We ran DFT-r2SCAN on rhombohedral CaIn<sub>2</sub>SnO<sub>6</sub> (calcium indium tin oxide) (No. 146) (at 6 GPa) (remark: without LO-TO splitting) and found that its highest Γ-point phonon frequency is 649 cm^-1.
When beta-PbO2 (P42/mnm) (+0.5% biaxial strain in the (110) plane) is calculated with DFT-PBEsol (remark: without LO-TO splitting), the highest Γ-point phonon frequency is 606 cm^-1. In the lab, unstrained PbO2 (P42/mnm) shows a highest zone-centre phonon of 653 cm⁻¹ (Raman).